First-principles data

Q: What does PBEsol give for PdPtSi4 (space group P4/mmm) (at 10 GPa)?
A: The average DOS within approximately ±0.2 eV of the Fermi level is 0.234 states/eV per atom.

Q: What does HSE06 give for Nb2MgO6 (space group Amm2)?
A: The ΔE_f is -2.7 eV/atom.
Experiment gives Nb2MgO6 (Pbcn) a formation enthalpy of -2576 kJ/mol (powder, DSC heat of reaction of MgO with Nb2O5).